Calculated properties

Crystal; Space group; System; Theory; Remark; Result; observed
NaSb (10-1) surface; P21/c; -; r2SCAN; -; γ_surf 0.25 J/m^2; -
Ruddlesden-Popper Sr2TiO4; I4/mmm; -; Boltzmann equation in r2SCAN; -; "relative coherence contribution to the lattice thermal conductivity at 300 K (BTE, r2SCAN) 8.23 %; ratio of κL in the most conductive direction to that in the least conductive at 300 K (Boltzmann transport, r²SCAN) 1.30; smallest principal value of the lattice thermal conductivity tensor at 300 K from the Boltzmann transport equation with r²SCAN 5.06 W/(m·K); mean relative spectral width of the phonon modes at 300 K from Boltzmann transport theory at the r²SCAN level 3.61 %; Tr(κL)/3 (r2SCAN, T = 300 K) 6.07 W/(m·K)"; Sr2TiO4 (I4/mmm): thermal conductivity = 2.9 W/(m K) (film, 200 nm, along c, 295 K, time-domain thermoreflectance)
NdScSb; I4/mmm; -; r2SCAN; -; "principal plasma energy ratio ħω_p,mid/ħω_p,max 1; solar absorption efficiency of a flat surface 56 %; T_vis (daylight, 10 nm thick film) 40 %; localized surface plasmon resonance quality factor −ε1/ε2 at 633 nm 0.00; reflectance (633 nm) 37 %; reflectance contrast between polarisations at 633 nm 1 points"; -
Zn3In2Te6; C2; -; r2SCAN; -; "density 5.57 g/cc; decomposition energy ΔEd (compound minus competing phases) 9 meV atom⁻¹; energy of cohesion 2.59 eV atom⁻¹"; -
Sr5Ag2O8; Immm; -; HSE06; -; calculated minimum vertical gap between the valence and conduction bands 2.95 eV; -
CaTl3; Pm-3m; -; r2SCAN+rVV10; -; formation energy -0.30 eV atom⁻¹; -
Ag2GeS3; Cmc21; temperature: 600; Boltzmann equation in the hybrid HSE06; -; phonon ⟨Γ/ω⟩ at 600 K (HSE06, BTE) 20.83 %; -
Pd4Pt4Sn; I4/mmm; -; r2SCAN+rVV10; -; formation energy -0.25 eV atom⁻¹; -
1T-TiSe2; P-3m1; -; Meep, on r2SCAN+D4; -; "WGP ER (λ = 193 nm) 9.2 dB; wire grid polarizer transmission (193 nm) 23 %"; -
Y6IrO12; R-3; -; r2SCANh; -; net magnetic moment μ 0.00 μB per atom; -
La3Mg7Ir4; C2/m; -; r2SCAN; -; "bandwidth of hyperbolic dispersion 0.00 eV; C* (CIE L*C*h) 1; CIELAB L* 79; a* (redness/greenness) 1; b* 1; minimum ħω_p over polarizations 2.53 eV"; -
Gd2Ru3Al (0001) surface; P63/mmc; -; r2SCAN; -; γ_surf 1.63 J/m^2; -
PtSiSb; Pbca; temperature: 300; Boltzmann equation in the hybrid HSE06; -; "phonon ⟨Γ/ω⟩ at 300 K (HSE06, BTE) 0.45 %; κC/(κP + κC) at 300 K (phonon BTE, HSE06) 0.55 %"; -
Sm2MgGe2; P4/mbm; -; r2SCAN; 4f moments left out; net magnetic moment μ 0.00 μB per atom; -
CaGaP; Pna21; -; r2SCAN; -; volume per atom 21.7 A^3/atom; -
MgAl2SiN4; Pmn21; -; r2SCAN; -; calculated minimum vertical gap between the valence and conduction bands 5.05 eV; -